TmPdSb (F-43m): calculated and measured properties

### Band gap
| source | value | notes |
|---|---|---|
| PBEsol+SOC | 0.00 eV | calculated |
| DFT-PBEsol | 0.00 eV | calculated |
| DFT (LDA) | 0.00 eV | calculated |
| DFT-r2SCAN | 0.00 eV | calculated |
| expt. | 0.09 eV | single crystal, Arrhenius fit of resistivity |

### Lattice constant a
| source | value | notes |
|---|---|---|
| DFT-PBEsol | 6.514 Å | calculated |
| expt. | 6.473 Å | single crystal, 295 K, powder X-ray diffraction |